crystal; symmetry; case; experimental value; functional; remark; result
GaSe; P6_3/mmc; -; GaSe (layered bulk, P-6m2): band gap = 2.1 eV (photoluminescence); DFT-HSE06; -; calculated energy gap 0.00 eV
GeS2; Ibam; +2.4% biaxial strain in the (001) plane; unstrained GeS2 (amorphous): optical gap = 3.2 eV (298 K, approximate); r2SCAN+D3(BJ); -; calculated energy gap 2.33 eV
ZnO; P42/mnm; -; "ZnO (P63mc): Young's modulus = 123.6 GPa (single crystal, 298 K); ZnO (zincite, P63mc): shear modulus = 46.3 GPa (single crystal, 298 K, constant electric field)"; DFT (LDA); -; "G_Hill 34.55 GPa; Hill Young's modulus EH 96.20 GPa; relative energy vs. the wurtzite polymorph 37.33 meV atom⁻¹"
AgIn; P2/m; -; -; DFT-PBEsol; -; atomic volume 19.8 A^3/atom
BP; P6_3/mmc; -; BP (zincblende, F-43m): density = 2.9693 g/cm³; rev-vdW-DF2; -; "density 2.170 g/cm³; average nearest-neighbor distance ⟨dNN⟩ 1.856 Å; a-axis lattice constant 3.214 Å; lattice parameter c 7.146 Å; ⟨d⟩ from the P site to its 3 NNs 1.856 Å"
In3Ga2BN6; P3m1; at 7.5 GPa; -; DFT-PBE; doubtful: the gap is so narrow that the bands may be inverted; reciprocal of the direction-averaged inverse hole effective mass 0.229 m_e
L12 Ni3Pd; -; -; Ni0.75Pd0.25 (alloy, Fm-3m): saturation moment per atom = 0.59 μB; DFT-PBEsol; -; net magnetization 0.61 μB per atom
SnGe; Fmmm; -; -; MS2; -; atomic volume 22.6 A^3/atom